Computed values

| crystal | symmetry | system | experiment | functional | remark | volume per atom [Å³ per atom] |
|---|---|---|---|---|---|---|
| Heusler ZrNi2In | Fm-3m | - | - | r2SCAN | - | 15.4 |
| Cu₃SnTe₄ | I4̄2m, No. 121 | - | - | PET-OMAD-S (machine-learned potential) | - | 27.1 |
| AgHgSc2Au4Si4 | Imm2 | - | - | HSE03 | - | 18.1 |
| La₂PtSi₂Ge | Pmm2, No. 25 | - | - | r²SCAN+SOC | - | 22.4 |
| Ra2SO | Imm2 | - | - | r2SCAN | - | 30.1 |
| SiC | I2₁2₁2₁, No. 24 | +1% biaxial strain parallel to (001) | unstrained SiC (24-layer polytype, R3m): volume = 10.37 Å³/atom (diffraction) | Tersoff (force field) | doubtful: it relaxed to a cell whose proportions differ from the given one's by over 8% | 11.3 |
| Sc₂ZnGeO₆ | R3̄, No. 148 | - | - | LDA | - | 10.5 |
| AgTlI₂ | I4/mcm, No. 140 | external pressure of 2 GPa | AgTlI2 (I4/mcm) at ambient pressure: volume = 33.30 Å³/atom (diffraction) | PBEsol | - | 29.7 |